First-principles data

r2SCAN meta-GGA predicts that the (112) surface of Fe11Os5 (P4/mmm) has a surface formation energy of 3.01 J/m^2.
HSE06 hybrid DFT predicts that lanthanum zirconium oxide (La2ZrO5) (C2/c, monoclinic) has a calculated lowest direct bandgap of 4.85 eV.
As measured, Ca4TiN4 (P-1) has a volume of 15.77 Å³/atom (diffraction). r2SCAN meta-GGA predicts that calcium titanium nitride (Ca4TiN4) (P-1, triclinic) has a volume of 15.7 Å³ per atom.
r2SCAN0 gives ordered Hf0.875Ti0.125O2 (Fm-3m, cubic) an E_form of -3.70 eV/atom.
r2SCAN meta-GGA predicts that the (100) facet of magnesium manganese niobium oxide (Mg2MnNb2O8) (C2/c, monoclinic) has an ionization energy of 4.20 eV.
r2SCAN+rVV10 predicts that Ba6SrZr(BO3)6 (R-3) has a net spin moment of 0.00 μB per atom.
HSEsol predicts that Cs7Ge4Hg4NaTe16 (C2, monoclinic) has a density of 5.76 g/cm³ and a formation energy ΔEcp relative to the most competing phases of 17 meV/atom.
r2SCAN meta-GGA predicts that nickel rhodium phosphide (NiRhP6) (C2/m, monoclinic) has a bulk modulus B0 of 138 GPa.
HSE06 hybrid DFT gives ordered Mg0.2Cd0.8O (R-3m, rhombohedral) a calculated lowest direct bandgap of 1.49 eV and a calculated electronic band gap Eg with SOC included of 1.48 eV.
derived from HSE06, and from the study of doping limits (r2SCAN, against HSE06's band edges) predicts that magnesium molybdenum nitride (MgMoN2) (P63/mmc, hexagonal) has a Fermi energy range ΔEF between the two doping limits of 3.36 eV.
r2SCAN+rVV10 gives calcium platinum oxide (CaPt3O6) (Cmmm, orthorhombic) a shear modulus G of 71 GPa and a Young's modulus of 193 GPa.
r2SCAN, against HSE06's band edges gives Al on Si's site in SiO2 (Cm) an energy of the defect's acceptor level (E_VBM = 0) of 3.09 eV, an energy separation between the deepest defect level and the nearest band edge of 3.09 eV, a defect luminescence band maximum of 2.80 eV and a classical capture barrier of 1.29 eV.
HSE06 hybrid DFT gives scandium indium sulfide (Sc3InS6) (C2/c, monoclinic) a calculated electronic band gap of 2.25 eV.
r2SCAN meta-GGA gives the (110) facet of CaCuSn3 intermetallic (I4mm, tetragonal) a surface formation energy of 0.50 J/m^2.
r2SCAN meta-GGA predicts that Sc2GeSe (I41/amd) has a volume of 20.8 Å³ per atom.
r2SCAN meta-GGA predicts that the (010) facet of zirconium selenide (Zr2Se3) (C2/m, monoclinic) has a work function φ of 4.24 eV.
r2SCAN+rVV10 gives Cu3In intermetallic (P63/mmc, hexagonal) a shear modulus G of 39 GPa and a Young's modulus of 108 GPa.
HSE06 hybrid DFT gives double perovskite La2LiO6Ta a calculated electronic band gap of 5.63 eV.
r2SCAN meta-GGA predicts that the Mg27SSe26 (100) surface (Fm-3m, cubic) has an ionization energy of 5.53 eV.
r2SCAN meta-GGA gives magnesium rhenium carbide (Mg31ReC48) (Cm, monoclinic) a shear modulus G of 69 GPa and a Young's modulus of 175 GPa.
r2SCAN meta-GGA predicts that Ag8GaAl2 (P21/m) has a net spin moment of 0.00 μB per atom.
HSE06 hybrid DFT gives SrMo2O5(SeO3)2 (P-1) an E_form of -1.70 eV/atom.
r2SCAN meta-GGA predicts that the hcp Dy (0001) surface (P63/mmc, hexagonal) has a surface formation energy of 1.12 J/m^2.
HSE06 hybrid DFT gives sodium zinc tin oxide (Na2ZnSnO4) (P2/m, monoclinic) a calculated electronic band gap of 3.44 eV.